DFT results

C11H17NS3 in P1
functional: r2SCAN+D3(BJ)
atomic volume: 9.8 Å3/atom

ScBi3Ru2O9 in C2/m, #12, at 10 GPa
functional: r2SCAN meta-GGA
unit-cell parameter a: 16.56 angstrom
b lattice parameter: 5.703 angstrom
c-axis lattice parameter: 3.944 angstrom
density: 9.110 g/cc
average nearest-neighbour interatomic distance: 2.045 angstrom
shortest Bi nearest-neighbour distance: 2.297 angstrom

C4H2N10O7 in Pc, #7, at 1.5 GPa
functional: DD-PBE0
calculated VBM–CBM gap: 4.30 eV

La2AsBi in P4/mmm, on the lattice of Y2AsBi
functional: MACE-MPA-0 (machine-learned potential)
bulk modulus B: 99 GPa

Nb4Ge4BiSb3 in I4mm
functional: DFT (PBEsol)
density of states within about 0.4 eV of the Fermi energy: 0.285 states/eV per atom

Y2TeS in R-3m, #166
functional: PET-MAD-S 1.6 (machine-learned potential)
Voigt–Reuss–Hill shear modulus: 39.12 GPa
aggregate Young's modulus Y (VRH): 99.05 GPa
energy per atom referenced to the P63/mmc structure: 26.98 meV per atom
Voigt-Reuss-Hill Poisson ratio ν_VRH: 0.266
longitudinal wave velocity of the polycrystalline aggregate: 4.683 km s⁻¹
polycrystalline transverse sound velocity: 2.644 km s⁻¹

Zr4AlIn in Pmmn, #59
functional: r2SCAN meta-GGA
atomic volume: 21.5 Å3/atom

MnIrCoAl in P4/nmm, +2.4% uniaxial strain along [001], other dimensions held
functional: rVV10
net magnetic moment μ: 1.06 μ_B/atom

RhPdNi2Sn2 in P4mm, #99
functional: HSE06 hybrid DFT
remark: doubtful: it includes the strain energy of another functional's geometry
ΔH_f: -0.41 eV atom⁻¹

Sc3AsSeS in Imm2, -1% biaxial strain in the (001) plane
functional: HSE12s
calculated VBM–CBM gap: 0.00 eV

CdAl2O4 in Imma, +4.5% biaxial strain in the (001) plane
functional: HSE06 hybrid DFT
unit-cell parameter a: 6.056 angstrom
b lattice parameter: 6.307 angstrom
c-axis lattice parameter: 8.090 angstrom
density: 4.952 g/cc
average nearest-neighbour interatomic distance: 1.889 angstrom
shortest Al nearest-neighbour distance: 1.807 angstrom

MoGaOF2 in P4/mmm, #123
functional: r2SCAN meta-GGA
density of states within about 0.2 eV of the Fermi energy: 0.541 states/eV per atom
spin polarization P close to the Fermi level: -41.73 %

NpSO5, sheet, +3.6% biaxial strain in its plane
functional: HISS
calculated VBM–CBM gap: 4.03 eV

Ti4Mn2Ir4NiPtAl4 in I-42m, #121
functional: MACE-MPA-0 (machine-learned potential)
elastic constant C44: 112.5 GPa
Voigt-Reuss-Hill Poisson ratio ν_VRH: 0.346
longitudinal wave velocity of the polycrystalline aggregate: 4.945 km s⁻¹
polycrystalline transverse sound velocity: 2.397 km s⁻¹
θ_D from the mean sound velocity: 332.1 K

MgB2S4 in I4/m, #87
functional: HSE06 hybrid DFT
calculated VBM–CBM gap: 3.19 eV

Ca2In3MnS8 in R-3m, #166
functional: HSE06 hybrid DFT
max. atomic spin moment m_s: 4.189 Bohr magnetons

Ag9Cu in Pmmm
functional: MGGAC
remark: doubtful: the k-mesh, or the interpolation on it, may be too coarse
density of states within about 0.2 eV of the Fermi energy: 0.245 states/eV per atom

C10H4Br2N4S4 in P2_1/c, #14, at 3 GPa
functional: r2SCAN+D3(BJ)
unit-cell parameter a: 10.79 angstrom
b lattice parameter: 6.125 angstrom
c-axis lattice parameter: 10.04 angstrom
density: 2.504 g/cc
average nearest-neighbour interatomic distance: 1.344 angstrom
shortest H nearest-neighbour distance: 1.075 angstrom
experiment: C10H4Br2N4S4 (P21/c): a = 11.234, b = 6.05, c = 11.38 Å (single crystal, 296 K, single-crystal X-ray diffraction, on the paper's own axes)

V2Ni3 in I4/mmm, #139
functional: DFT-LDA
density of states within about 0.2 eV of the Fermi energy: 1.020 states/eV per atom

C15H30InN3O3S3 in P-1, #2, at 1.5 GPa
functional: r2SCAN+D3(BJ)
remark: doubtful
hole effective mass (harmonic mean over directions): 5.250 mₑ

CoAg2Cu2 in I4/mmm, +2% biaxial strain in the (001) plane
functional: DFT-LDA
density of states within about 0.2 eV of the Fermi energy: 0.793 states/eV per atom
spin polarization P close to the Fermi level: -63.34 %
max. atomic spin moment m_s: 1.286 Bohr magnetons
orbital moment m_orb of the most strongly magnetic element: 0.103 Bohr magnetons
ΔE vs. the undeformed cell: 1.988 meV per atom
mean in-plane stress σ_∥ (positive = tensile): 1.270 GPa

TiGa7 in Fm-3m, #225
functional: PBEsol+SOC
atomic volume: 16.4 Å3/atom

SrAg3Al2 in P6/mmm, #191, -1.5% uniaxial strain along [0001]
functional: HSE06 hybrid DFT
density of states within about 0.2 eV of the Fermi energy: 0.357 states/eV per atom
σ_uniaxial (tensile > 0): -1.682 GPa

Ca3GeO5 in P-43m, #215
functional: AK13
relative permittivity ε_r (electronic contribution, averaged over directions): 3.119
direction-averaged n(0): 1.766
signed birefringence (n_ε − n_ω): 0.000